{"compound": "Ge3Te4", "space_group": "R-3m", "system": "P = 4 GPa", "method": "rev-vdW-DF2", "volume [Å³ per atom]": 25.5}
{"compound": "Pd4CuAgSn2", "space_group": "P4/nmm", "system": "P = 4 GPa", "method": "TM", "density of states within about 0.4 eV of the Fermi level [states/eV per atom]": 0.393}
{"compound": "WZrS2Se2", "space_group": "P3m1", "method": "GFN1-xTB (tight binding)", "remark": "doubtful: it relaxed to a cell whose proportions differ from the given one's by over 8%", "density of states within about 0.2 eV of the Fermi level [states/eV per atom]": 0.722}
{"compound": "Ru3Co5", "space_group": "Cmmm", "method": "LDA", "magnetic moment [μB per atom]": 0.57}
{"compound": "Ti2Sn", "space_group": "P63/mmc", "system": "+2.4% shear deformation between [1-100] and [0001]", "method": "HSE06", "energy relative to the unstrained cell [meV/atom]": 2.058, "shear stress [GPa]": 1.509}
{"compound": "C2N2S", "space_group": "Pbca", "system": "+3% biaxial strain in the (100) plane", "method": "evGW0@r²SCAN", "computed band gap [eV]": 7.60}
{"compound": "InAl2C", "space_group": "P63/mmc", "system": "P = 2 GPa", "method": "PBEsol", "volume [Å³ per atom]": 14.4}
{"compound": "LaAl4ScO9", "space_group": "Cm", "method": "HSE06", "computed smallest direct gap [eV]": 3.544}
{"compound": "SrNiCuZn", "space_group": "R3m", "method": "r2SCAN", "computed band gap [eV]": 0.00}
{"compound": "MgRh2CoC", "space_group": "P4/mmm", "method": "LDA", "remark": "doubtful", "volume [Å³ per atom]": 11.9}
{"compound": "AuCu4NiSn2", "space_group": "Amm2", "method": "PBEsol", "volume [Å³ per atom]": 14.5}
{"compound": "SnGe", "space_group": "P21", "method": "r2SCAN", "lattice constant a [Å]": 6.344, "lattice constant b [Å]": 6.393, "lattice constant c [Å]": 7.668, "density [g/cm³]": 6.130, "mean distance to the nearest neighbour [Å]": 2.587, "β of the conventional cell [°]": 90.55}
{"compound": "C3Te2", "space_group": "Cmce", "system": "P = 2 GPa", "method": "r²SCAN+D4", "computed band gap [eV]": 0.00}
{"compound": "alpha-TiPd", "system": "-3.6% [100] uniaxial strain", "method": "r2SCAN", "lattice constant a [Å]": 4.396, "lattice constant b [Å]": 2.814, "lattice constant c [Å]": 4.946, "density [g/cm³]": 8.374, "mean distance to the nearest neighbour [Å]": 2.667, "shortest distance from Ti to its first shell of neighbours [Å]": 2.667, "expt.": "TiPd (Pmma): a = 4.55 Å (powder, X-ray diffraction, on the paper's own axes)"}
{"compound": "L12 PtCu3", "system": "+2% biaxial strain in (110), no Poisson relaxation", "method": "r2SCAN", "mean distance to the nearest neighbour [Å]": 2.606, "shortest distance from Pt to its first shell of neighbours [Å]": 2.606, "longest distance from Pt to its first shell of neighbours [Å]": 2.658}
{"compound": "NaGaCl3Br", "space_group": "Cm", "method": "PBE0", "computed band gap [eV]": 6.09}